crystal; symmetry; system; functional; remark; result; expt.
zinc-blende ZnS; F-43m; -3% biaxial strain in the (111) plane; DFT (r2SCAN); -; "lattice thermal conductivity at 300 K, averaged over x, y and z 41.29 W/(m·K); basal-plane (⊥ c) lattice thermal conductivity at T = 300 K 38.56 W/(m·K); phonon thermal conductivity along the c-axis at 300 K 46.76 W/(m·K); orientation-averaged phonon thermal conductivity at 300 K for isotopically pure material 47.85 W/(m·K)"; "unstrained ZnS (cubic, F-43m): thermal conductivity = 26.6 W/(m K) (single crystal, 298 K); unstrained ZnS (sphalerite, F-43m): thermal conductivity = 26.6 W/(m K) (single crystal, 273 K); unstrained ZnS (zincblende, F-43m): thermal conductivity = 26.4 W/(m K) (273 K, mineral)"
příbramite (CuSbSe2); Pnma; -; DFT-PBEsol; doubtful; "lattice thermal conductivity at 300 K, averaged over x, y and z 1.440 W/(m·K); orientation-averaged phonon thermal conductivity at 300 K for isotopically pure material 1.444 W/(m·K)"; thermal conductivity = 1.49 W/(m K) (300 K)
B₆As₅N; No. 157; -; PET-OMAD-S (machine-learned potential); -; "lattice thermal conductivity at 300 K, averaged over x, y and z 134.1 W/(m·K); basal-plane (⊥ c) lattice thermal conductivity at T = 300 K 138.5 W/(m·K); phonon thermal conductivity along the c-axis at 300 K 125.3 W/(m·K); orientation-averaged phonon thermal conductivity at 300 K for isotopically pure material 136.1 W/(m·K)"; -
La₂O₂Te; No. 139; under uniaxial strain of +1.5% in the [110] direction; PET-OMat-S (machine-learned potential); -; "lattice thermal conductivity at 300 K, averaged over x, y and z 5.989 W/(m·K); basal-plane (⊥ c) lattice thermal conductivity at T = 300 K 7.644 W/(m·K); phonon thermal conductivity along the c-axis at 300 K 2.677 W/(m·K); orientation-averaged phonon thermal conductivity at 300 K for isotopically pure material 6.143 W/(m·K)"; -
ordered Mg₀.₅Zn₀.₅O; No. 141; at 7.5 gigapascals; PET-OMAD-S (machine-learned potential); -; "lattice thermal conductivity at 300 K, averaged over x, y and z 17.19 W/(m·K); basal-plane (⊥ c) lattice thermal conductivity at T = 300 K 16.85 W/(m·K); phonon thermal conductivity along the c-axis at 300 K 17.87 W/(m·K); orientation-averaged phonon thermal conductivity at 300 K for isotopically pure material 17.49 W/(m·K)"; -
coloradoite (HgTe); -; -; DFT (r2SCAN); doubtful; "lattice thermal conductivity at 300 K, averaged over x, y and z 1.408 W/(m·K); orientation-averaged phonon thermal conductivity at 300 K for isotopically pure material 1.411 W/(m·K)"; thermal conductivity = 2 W/(m K) (298 K, undoped)
B6P; R-3m; -; PET-OMAD-S (machine-learned potential); -; "lattice thermal conductivity at 300 K, averaged over x, y and z 141.8 W/(m·K); basal-plane (⊥ c) lattice thermal conductivity at T = 300 K 148.2 W/(m·K); phonon thermal conductivity along the c-axis at 300 K 128.8 W/(m·K); orientation-averaged phonon thermal conductivity at 300 K for isotopically pure material 157.8 W/(m·K)"; thermal conductivity = 0.38 W/(cm K) (rhombohedral), thermal conductivity = 0.38 W/(cm K) (polycrystal, 298 K, impure oligocrystalline sample)
zinc-blende ZnSe; No. 216; -; DFT-PBEsol; -; "lattice thermal conductivity at 300 K, averaged over x, y and z 19.95 W/(m·K); orientation-averaged phonon thermal conductivity at 300 K for isotopically pure material 21.00 W/(m·K)"; thermal conductivity = 18 W/(m K) (cubic, single crystal)
KSbS2; C2/c; -; PET-MAD-S 1.6 (machine-learned potential); -; "lattice thermal conductivity at 300 K, averaged over x, y and z 1.195 W/(m·K); orientation-averaged phonon thermal conductivity at 300 K for isotopically pure material 1.198 W/(m·K)"; thermal conductivity = 1.58 W/(m K) (300 K)
ordered Ga₀.₄Al₀.₆N; No. 139; at 2 gigapascals; DFT (r2SCAN); -; "lattice thermal conductivity at 300 K, averaged over x, y and z 27.11 W/(m·K); basal-plane (⊥ c) lattice thermal conductivity at T = 300 K 29.38 W/(m·K); orientation-averaged phonon thermal conductivity at 300 K for isotopically pure material 27.31 W/(m·K)"; -
CdZn₂S₃; No. 156; (112̄0) in-plane biaxial strain of +2.4%; PET-OMAD-S (machine-learned potential); -; "lattice thermal conductivity at 300 K, averaged over x, y and z 10.63 W/(m·K); basal-plane (⊥ c) lattice thermal conductivity at T = 300 K 11.37 W/(m·K); phonon thermal conductivity along the c-axis at 300 K 9.170 W/(m·K); orientation-averaged phonon thermal conductivity at 300 K for isotopically pure material 11.11 W/(m·K)"; -
In4Al3P4As3; R3m; -; PET-MAD-S 1.6 (machine-learned potential); -; "lattice thermal conductivity at 300 K, averaged over x, y and z 20.98 W/(m·K); basal-plane (⊥ c) lattice thermal conductivity at T = 300 K 24.67 W/(m·K); phonon thermal conductivity along the c-axis at 300 K 13.59 W/(m·K); orientation-averaged phonon thermal conductivity at 300 K for isotopically pure material 21.02 W/(m·K)"; -